First-principles data

## rhombohedral Si3Sn4 (R3m), (0001) plane strained biaxially by -1%
DFT-PBEsol results
theoretical energy band gap: 0.00 eV

## InSn2Sb3 (Cm)
DFT-HSE06 results
theoretical energy band gap: 0.00 eV

## hexagonal AlB2Sb3 (P63mc)
sX-LDA results
theoretical energy band gap: 0.00 eV

## rhombohedral BiCuSn (R-3m)
r²SCAN+rVV10 results
theoretical energy band gap: 0.00 eV

## β-InSe (P63/mmc), at 1 GPa
HSE06+D3 results
theoretical energy band gap: 1.25 eV
experiment: InSe (P63/mmc) at ambient pressure: band gap 1.34 eV (single crystal, 17 K, optical absorption edge)

## tetragonal HgRhSi2 (P4/nmm)
DFT-PBEsol results
theoretical energy band gap: 0.00 eV

## monoclinic C6N6O3 (P21), (001) plane strained biaxially by +1.5%
r²SCAN+rVV10 results
theoretical energy band gap: 2.89 eV

## Mg4La2AuAg (Amm2), +3.6% biaxial strain in the (010) plane
DFT-HSE06 results
theoretical energy band gap: 0.00 eV

## tialite (Al2O5Ti), +2% [001] uniaxial strain, lateral dimensions fixed
DFT-HSE06 results
theoretical energy band gap: 4.73 eV

## monoclinic Ge2LiP3 (Cc)
RS-DDH results
theoretical energy band gap: 1.10 eV

## triclinic C5H13N3O3 (P-1), +2% biaxial (001) strain at constant perpendicular cell length
DFT (LDA) results
theoretical energy band gap: 3.54 eV

## TaNbW2Co8 (P3m1)
HISS+SOC results
theoretical energy band gap: 0.00 eV